With r²SCAN+U, we obtain for Pb2MnO4 in P-421c, #114 a density of 8.28 g/cm³ and an energy above competing phases of 4 meV/atom.

Calculations on Ru3Ge in P21 with r2SCAN yield a volume of 13.9 Å³/atom.

With r2SCAN, we obtain for a (10-11)-oriented γ-MoC surface a surface energy of 3.52 J/m2.

Calculations on NbFe2B4 in Immm, #71 with r²SCAN with spin-orbit coupling, self-consistent yield a self-consistent anisotropy constant K in r2SCAN of 0.50 MJ/m³ and a self-consistent anisotropy energy per magnetic atom in r2SCAN of 0.094 meV.

With r²SCAN+U, we obtain for brannerite UTi2O6 (remark: the magnetic order is undecided) a net magnetic moment of 0.22 μB/atom.

With r2SCAN, we obtain for CaB2O4 in P63 a volume of 8.9 Å³/atom. Experimentally, CaB2O4 (Pccn) has a volume of 10.35 Å³/atom (diffraction).

With G₀W₀@HSE06, we obtain for Cs8MoAs14O4 in C2 (start: HSE06) a least direct gap by G0W0 from HSE06 of 2.87 eV and an excess of the least direct gap over the band gap by G0W0 from HSE06 of 0.01 eV.

Calculations on Ruddlesden-Popper Sr2ZrO4 with r2SCAN yield a formation energy of -3.38 eV/atom.